Simulation summary

1. Se (P3₁21, #152): HSE06+D3(BJ) computed lowest direct bandgap 1.188 eV [lab value: smallest direct gap = 1.95 eV (at an unstated temperature)]
2. Cu₂Ga₂S₃Se (C2, #5): DFT (PBEsol) computed lowest direct bandgap 0.559 eV [lab value: CuGaS1.5Se0.5 (alloy, I-42d): band gap = 2.29 eV (experimental value quoted from Samanta)]
3. Li2PbO3 (Cmc21): r2SCAN+D3(BJ) computed lowest direct bandgap 1.546 eV
4. Be2Zn2STe3 (Cm): DFT (PBEsol) computed lowest direct bandgap 1.278 eV
5. GeCdZn₄O₆ (Cm, #8): HSE06 hybrid DFT computed lowest direct bandgap 2.395 eV
6. BaSrHfTiO₆ (F-43m, #216), -2.25% (001) biaxial strain, out-of-plane dimension fixed: GW (G0W0@PBE) computed lowest direct bandgap 4.166 eV
7. WMoO₆, ultrathin sheet, +1.2% uniaxial strain along the shortest lattice vector: HSE06@PBE computed lowest direct bandgap 3.726 eV
8. AlInGa₂S₆ (R3, #146), [11-20] axis strained uniaxially by +3%: PBE+D3 computed lowest direct bandgap 0.801 eV
9. ZrPtGe (F-43m, #216): HSEsol computed lowest direct bandgap 2.464 eV
10. K2AgBi (Cmcm), +1.5% uniaxial strain along [100], other dimensions held: HSE06@PBE computed lowest direct bandgap 1.425 eV
11. Cs₆CdZnBr₁₀ (I-42m, #121), (001)-plane biaxial strain: +2%: PBE+D3 computed lowest direct bandgap 3.288 eV
12. Li₂TiO₃ (Immm, #71): PBE0 computed lowest direct bandgap 4.613 eV
13. Mg₂SnBr₆, ultrathin sheet, strained +0.8% along both in-plane axes: r2SCAN+rVV10 computed lowest direct bandgap 3.510 eV
14. WMo₃S₆Te₂ (Imm2, #44), (010)-plane biaxial strain: -3%: rev-vdW-DF2 (remark: doubtful: the gap is so narrow that the bands may be crossed or inverted) computed lowest direct bandgap 0.752 eV
15. Al2SeS, sheet: HSE06 hybrid DFT computed lowest direct bandgap 3.494 eV
16. orthorhombic CaCl2 (Pnnm): GW (G0W0@PBE) computed lowest direct bandgap 8.654 eV [lab value: band gap = 10.5 eV (single crystal, XPS and quantum yield)]
17. SrCu₂O₂ (I4₁/amd, #141): GLLB-SC computed lowest direct bandgap 3.403 eV [lab value: band gap = 3.2 eV (p-type)]
18. SnO₂ (Imma, #74): DFT (PBEsol) computed lowest direct bandgap 1.803 eV [lab value: SnO2 (tetragonal, P42/mnm): band gap = 3.6 eV]
19. B2Te5 (I4/m): DFT (PBE) computed lowest direct bandgap 0.923 eV
20. SnGeSi₂O₈ (P2/m, #10), (001)-plane biaxial strain: -2.4%: HSE06@PBE computed lowest direct bandgap 4.421 eV
21. YAl₂N₃ (Cmc2₁, #36), [010] axis strained uniaxially by +2%: HSE06@PBE computed lowest direct bandgap 3.713 eV
22. YAl₅N₆ (P3m1, #156): HSE06@PBE computed lowest direct bandgap 3.926 eV
23. Ba2CaTi3O9 (Cmmm): DFT (PBEsol) computed lowest direct bandgap 1.944 eV
24. BN (Fmm2, #42), [010] axis strained uniaxially by -2%: rev-vdW-DF2 computed lowest direct bandgap 4.477 eV [lab value: BN (hexagonal (h-BN), P63/mmc): smallest direct gap = 6.45 eV (film, doped, 300 K, photocurrent excitation spectroscopy)]